Simulation summary

## VNbO4 (Cmmm), spins alternating (010) planes
HSE03 results
largest single-site spin moment (m_max): 1.459 μ_B

## Fe3NiO4 (Pmmm), +2% biaxial strain in the (001) plane, other dimensions held
DFT (LDA) results
largest single-site spin moment (m_max): 3.663 μ_B

## Mn6Sn4C (P6_3/mmc)
DFT-PBE results
largest single-site spin moment (m_max): 2.100 μ_B

## calcite-type VBO3 (R-3c), +1% biaxial strain in the (0001) plane, other dimensions held
SCAN results
largest single-site spin moment (m_max): 1.906 μ_B

## Mn3TeO6 (R-3), -1% uniaxial strain along [11-20]
DFT-PBEsol results
largest single-site spin moment (m_max): 4.431 μ_B
energy difference ΔE with respect to the unstrained lattice: 0.504 meV per atom
uniaxial stress (+ tensile, − compressive): -1.192 GPa

## MnSnO3 (R3c), +2% biaxial strain in the (0001) plane
DFT-PBEsol results
remark: doubtful: differences from other cells or methods may come from unequal k-meshes, smearings or other settings
largest single-site spin moment (m_max): 3.933 μ_B

## La7Co4C9 (C2/m)
DFT-PBE results
largest single-site spin moment (m_max): 0.000 μ_B

## Sr2MnSnO6 (I4/m)
PBEsol+U results
largest single-site spin moment (m_max): 3.031 μ_B

## SrPbCrNbO6 (F-43m), -2.25% biaxial strain in the (001) plane
DFT-PBE results
largest single-site spin moment (m_max): 2.217 μ_B
energy difference ΔE with respect to the unstrained lattice: 14.31 meV per atom
⟨σ_∥⟩ (tension positive): -8.321 GPa

## Sr4ZrCr3O12 (Cmmm)
DFT-r2SCAN results
largest single-site spin moment (m_max): 2.080 μ_B

## NiPS3 (C2/m)
SCAN results
largest single-site spin moment (m_max): 1.374 μ_B
expt.: ordered moment = 1.05 μB (monoclinic layered honeycomb, for Ni, quoted from earlier experiment)

## Eu2Pt2Sn (P4/mbm)
PBE+U results
largest single-site spin moment (m_max): 6.720 μ_B